Calculated properties

crystal  symmetry  system  theory  result  expt.
Ba2ZrHfO6  P4/mmm  on the lattice of Pb2ZrHfO6  HSE06@PBE  calculated minimum direct energy gap 5.385 eV  -
MgZn$_2$O$_3$  P3m1, trigonal  -  DFT (PBEsol)  calculated minimum direct energy gap 1.206 eV  MgZn2O3 (alloy, P63mc): band gap 3.99 eV (film, optical transmission)
Sn2SSe  Pmn21  at 6 GPa  DFT-LDA  calculated minimum direct energy gap 0.562 eV  -
PbFe$_2$HfO$_6$  R3, rhombohedral  -  HSE03  calculated minimum direct energy gap 2.545 eV; largest atomic spin magnetic moment 4.139 μB  -
PbO  -  2D form  PBE0  calculated minimum direct energy gap 4.096 eV  -
akimotoite (MgSiO$_3$)  R-3, rhombohedral  -  HSE06@PBE  calculated minimum direct energy gap 8.082 eV  MgSiO3 (enstatite, Pbca): band gap 8.8 eV (300 K, normal-incidence specular reflectance)
diamond (C)  -  uniaxially strained by -3% along [001], zero transverse strain  HSE06@PBE  calculated minimum direct energy gap 6.435 eV  unstrained C (diamond, Fd-3m): smallest direct gap 7.5 eV (approximate)
sodalite-type MgO  -  -  DFT (PBEsol)  calculated minimum direct energy gap 2.805 eV  MgO (Fm-3m): band gap 7.8 eV (direct)
rhombohedral BaTiO$_3$  -  [0001] axis strained uniaxially by -1%  DFT (PBE)  calculated minimum direct energy gap 2.952 eV  unstrained BaTiO3 (tetragonal, P4mm): smallest direct gap 3.05 eV (single crystal, 298 K, from k^2 extrapolation, optical absorption edge)
ordered In$_{0.5}$Al$_{0.5}$S$_{0.75}$Se$_{0.25}$  Pm, monoclinic  biaxial ε$_∥$ = -1.5%, (010) plane  DFT (PBEsol)  calculated minimum direct energy gap 1.540 eV  -
ordered Hf$_{0.5}$Zr$_{0.5}$O$_2$  P-4m2, tetragonal  -  PBE0  calculated minimum direct energy gap 6.740 eV  -
Mg2CdHgTe4  Cm  -  revPBE+D3(BJ)  calculated minimum direct energy gap 1.141 eV  -
wurtzite AlP  -  -  hybrid DFT (HSE06)  calculated minimum direct energy gap 3.201 eV  AlP (phase not stated): smallest direct gap 3.62 eV (77 K)
orthorhombic BaF$_2$  -  -  PBE0@PBE  calculated minimum direct energy gap 9.810 eV  BaF2 (fluorite, Fm-3m): smallest direct gap 11.0 eV (single crystal, Γ15-Γ1 interband transition, above exciton peak, reflection spectra)
phenacite-type Ge$_3$N$_4$  -  [0001] axis strained uniaxially by -1.6%  DFT (PBE)  calculated minimum direct energy gap 1.849 eV  -
zinc-blende SnC  F-43m  -  hybrid DFT (HSE06)  calculated minimum direct energy gap 1.465 eV  -